First-principles data

- rhombohedral Mg2TiGeO6 (R3), (0001)-plane biaxial strain: +1%: MACE-MPA-0 (machine-learned potential) average volume per atom 10.5 Å^3/atom
- orthorhombic gallium vanadate (Cmmm): DFT (PBE) S-wave velocity of the polycrystalline material 4.258 km s⁻¹, Debye temperature from elastic constants 650.6 K
- tetragonal TiWRu2 (P4/mmm): DFT (PBEsol) average volume per atom 14.3 Å^3/atom
- Li2O (Fm-3m), +1.6% biaxial strain in the (111) plane, other dimensions held: DFT (PBEsol) theoretical band-gap energy 4.77 eV; vs experiment: unstrained Li2O (Fm-3m): band gap 8.0 eV
- orthorhombic TiMoSe4 (Imma): DFT (PBEsol) average volume per atom 20.0 Å^3/atom
- cubic bismuth monoiodide (F-43m): PBE+D3(BJ) average DOS within approximately ±0.2 eV of the Fermi level 1.212 states/eV per atom, mean carrier speed at the Fermi energy 3.579 10⁵ m/s, energy relative to the C2/m (form 1) phase 931.2 meV per atom
- orthorhombic lithium disilicate (Ccc2), (001)-plane biaxial strain: +3%: PET-MAD-S 1.6 (machine-learned potential) average volume per atom 11.7 Å^3/atom; vs experiment: unstrained Li2Si2O5 (Ccc2): volume 11.23 Å³/atom (293 K, diffraction)
- ZrSiC2 (P3m1): DFT (PBEsol) lowest optical phonon frequency at Γ (imaginary shown as negative) -36.18 1/cm